{"formula": "La2KRbS4", "sg": "C2/m", "xc": "DFT-PBE", "average distance from the La site to its 6 nearest neighbors [Å]": 2.920}
{"formula": "ordered WS0.75Se1.25", "sg": "P3m1", "xc": "PBE+D3(BJ)", "enthalpy of formation [eV atom⁻¹]": -0.71}
{"formula": "GeSb2SeTe3", "case": "isolated sheet, uniaxial strain of +3.6% in the sheet plane, transverse to the shortest primitive vector", "xc": "DFT-PBEsol", "remark": "doubtful", "conduction band minimum below the vacuum level [eV]": 5.36}
{"formula": "BAlAsSb", "sg": "R3m", "xc": "DFT-PBE", "enthalpy of formation [eV atom⁻¹]": 0.05}
{"formula": "Cd2SrSb2", "sg": "P-3m1", "case": "in the SrZn2Sb2 lattice", "xc": "DFT-PBEsol", "calculated lowest direct bandgap [eV]": 0.547}
{"formula": "ilmenite-type BiNaO3", "case": "under 1.5 GPa pressure", "measured": "BiNaO3 (R-3) at ambient pressure: band gap 2.6 eV", "xc": "DFT-PBE", "remark": "doubtful", "calculated band-gap energy [eV]": 1.16}
{"formula": "ReVS4", "case": "isolated sheet, under an in-plane biaxial strain of -1%", "xc": "BLYP", "directional harmonic mean hole mass ⟨1/mh*⟩⁻¹ [m0]": 2.536}
{"formula": "HgTe", "sg": "F-43m", "measured": "volume 33.85 Å³/atom (diffraction)", "xc": "CHGNet 0.3.0+D3(BJ) (machine-learned potential)", "volume per atom [Å^3/atom]": 35.1}
{"formula": "GeSi2O6", "sg": "C222", "xc": "GLLB-SC", "remark": "doubtful", "directional harmonic mean hole mass ⟨1/mh*⟩⁻¹ [m0]": 4.068}
{"formula": "Al8NiCuTi2", "sg": "P4/mmm", "xc": "EAM (force field)", "remark": "without LO-TO splitting", "highest-frequency Γ mode without LO–TO splitting [1/cm]": 333}
{"formula": "trigonal Te", "measured": "highest zone-centre phonon 140 cm⁻¹ (trigonal, 300 K, Raman scattering)", "xc": "DFT-PBE", "remark": "without LO-TO splitting", "highest-frequency Γ mode without LO–TO splitting [1/cm]": 130}
{"formula": "CaSi6N8", "sg": "Imm2", "xc": "PET-MAD-S 1.6 (machine-learned potential)", "lowest zone-center optical phonon frequency (negative if imaginary) [1/cm]": 73.61}
{"formula": "TlMgH3", "sg": "Pm-3m", "case": "+3% (110) biaxial strain", "xc": "DFT (LDA)", "calculated band-gap energy [eV]": 0.65}
{"formula": "Co3Fe", "sg": "P-3m1", "case": "25% unlike-species pairs, P-3m1 ordering", "xc": "MACE-MPA-0 (machine-learned potential)", "enthalpy of formation [eV atom⁻¹]": 0.05}
{"formula": "ordered Hf0.5Ti0.5O2", "sg": "Pmmm", "case": "+2% biaxial strain in (001), no Poisson relaxation", "xc": "PET-MAD-S 1.6 (machine-learned potential)", "elastic strain energy [meV per atom]": 17.20, "average in-plane normal stress (+ tensile, − compressive) [GPa]": 11.45}
{"formula": "WSeTe", "case": "isolated sheet", "xc": "DFT-PBE", "E_vac − E_VBM [eV]": 4.78}
{"formula": "Ga2Ni6Y3", "sg": "Im-3m", "xc": "DFT-PBE", "cell parameter a [Å]": 8.891}
{"formula": "Pt4S5Te2Se", "case": "isolated sheet, in the Sn4S5Te2Se lattice", "xc": "HSE03", "calculated band-gap energy [eV]": 1.39}
{"formula": "fluorite-type CuAl2", "case": "under 20 GPa pressure", "measured": "CuAl2 (I4/mcm) at ambient pressure: volume 14.96 Å³/atom (diffraction)", "xc": "EAM (force field)", "volume per atom [Å^3/atom]": 14.2}
{"formula": "Sc2BC2", "sg": "I4/mmm", "xc": "revTPSS", "enthalpy of formation [eV atom⁻¹]": -0.70}
{"formula": "ordered K0.5Li0.5Te", "sg": "P6_3/mmc", "xc": "AM05", "lowest zone-center optical phonon frequency (negative if imaginary) [1/cm]": -35.36}
{"formula": "ordered Sn0.125Ge0.625Si0.25", "sg": "P3m1", "case": "-0.5% uniaxial strain parallel to [0001]", "xc": "DFT-r2SCAN", "volume per atom [Å^3/atom]": 23.4}
{"formula": "cubic CdKF3", "sg": "Pm-3m", "xc": "PBE0", "calculated band-gap energy [eV]": 5.70}
{"formula": "NiAs-type CrAs", "sg": "P63/mmc", "measured": "CrAs (orthorhombic MnP-type, Pnma): ordered moment 1.7 μB (powder, for Cr, neutron diffraction)", "xc": "DFT-PBE", "D(E) averaged from about 0.2 eV below to about 0.2 eV above EF [states/eV per atom]": 0.584, "spin polarization near EF [%]": 23.68, "max. atomic spin moment ms [μB]": 2.232}